[PET-OMat-S (machine-learned potential)] tetragonal Li (elemental lithium) in #139 (remark: doubtful): shear modulus (Hill average) = 7.18 GPa, Young's modulus (Hill average) = 18.73 GPa, elastic constant C11 = 28.50 GPa, elastic constant C12 = 5.99 GPa, elastic constant C13 = 13.64 GPa, elastic constant C33 = 19.96 GPa; vs measured: Li (bcc, Im-3m): Young's modulus 11.7 GPa; Li (phase not stated): shear modulus 4.2 GPa (83 K, low reliability)
[PBEsol+D3] ZnBi2Te in R3m, on the lattice of ZnSb2Te: shear modulus (Hill average) = 10.47 GPa, Young's modulus (Hill average) = 29.62 GPa, elastic constant C11 = 73.22 GPa, elastic constant C12 = 49.68 GPa, elastic constant C13 = 45.58 GPa, elastic constant C33 = 91.70 GPa
[PET-OMat-S+D3(BJ) (machine-learned potential)] rhombohedral K₅AgAs₂ in #166: shear modulus (Hill average) = 9.10 GPa, Young's modulus (Hill average) = 23.72 GPa, elastic constant C11 = 36.72 GPa, elastic constant C12 = 17.10 GPa, elastic constant C13 = 5.69 GPa, elastic constant C33 = 49.97 GPa
[PET-OMat-S (machine-learned potential)] rhombohedral HgZnSeTe in #160: shear modulus (Hill average) = 17.72 GPa, Young's modulus (Hill average) = 46.51 GPa, elastic constant C11 = 68.13 GPa, elastic constant C12 = 28.40 GPa, elastic constant C13 = 24.98 GPa, elastic constant C33 = 78.50 GPa
[MACE-MPA-0 (machine-learned potential)] HgPtF6 in R-3: shear modulus (Hill average) = 11.70 GPa, Young's modulus (Hill average) = 31.15 GPa, elastic constant C11 = 39.99 GPa, elastic constant C12 = 17.02 GPa, elastic constant C13 = 31.59 GPa, elastic constant C33 = 61.71 GPa
[SevenNet-l3i5 (machine-learned potential)] orthorhombic Sc₅Bi₄Se in #71: shear modulus (Hill average) = 26.42 GPa, Young's modulus (Hill average) = 69.20 GPa, Poisson's ratio (Hill average) = 0.310, longitudinal speed of sound in a polycrystal = 3.610 km/s, transverse speed of sound in a polycrystal = 1.896 km/s, elastic Debye temperature = 213.8 K
[PET-OMat-S (machine-learned potential)] tetragonal HfTa₄N₄ in #87: shear modulus (Hill average) = 137.1 GPa, Young's modulus (Hill average) = 355.5 GPa, elastic constant C11 = 500.8 GPa, elastic constant C12 = 206.4 GPa, elastic constant C13 = 155.0 GPa, elastic constant C33 = 587.1 GPa
[PET-OMat-S (machine-learned potential)] monoclinic Ag₂CdSnSe₂Te₂ in #5: shear modulus (Hill average) = 13.02 GPa, Young's modulus (Hill average) = 35.14 GPa, Poisson's ratio (Hill average) = 0.350, longitudinal speed of sound in a polycrystal = 3.169 km/s, transverse speed of sound in a polycrystal = 1.523 km/s, elastic Debye temperature = 160.9 K
[DFT-PBEsol] rhombohedral ZnTe (zinc telluride) in #160: shear modulus (Hill average) = 23.87 GPa, Young's modulus (Hill average) = 61.80 GPa, elastic constant C11 = 84.72 GPa, elastic constant C12 = 36.74 GPa, elastic constant C13 = 27.62 GPa; vs measured: ZnTe (F-43m): shear modulus 23.4 GPa, Young's modulus 61.3 GPa (bulk sample, nanoindentation)
[MACE-MPA-0 (machine-learned potential)] cubic TaMn₂Ga in #225: shear modulus (Hill average) = 105.4 GPa, Young's modulus (Hill average) = 268.9 GPa, elastic constant C11 = 290.6 GPa, elastic constant C12 = 153.3 GPa, elastic constant C44 = 140.6 GPa, Poisson's ratio (Hill average) = 0.275
[PET-OMat-S (machine-learned potential)] trigonal Mn₂FeCoNi₂ in #156: shear modulus (Hill average) = 53.01 GPa, Young's modulus (Hill average) = 141.0 GPa, elastic constant C11 = 257.5 GPa, elastic constant C12 = 107.6 GPa, elastic constant C13 = 69.14 GPa, elastic constant C33 = 244.7 GPa
[DFT (r2SCAN)] InTlCl6 in R-3: shear modulus (Hill average) = 16.17 GPa, Young's modulus (Hill average) = 40.71 GPa, elastic constant C11 = 44.46 GPa, elastic constant C12 = 13.00 GPa, elastic constant C13 = 21.49 GPa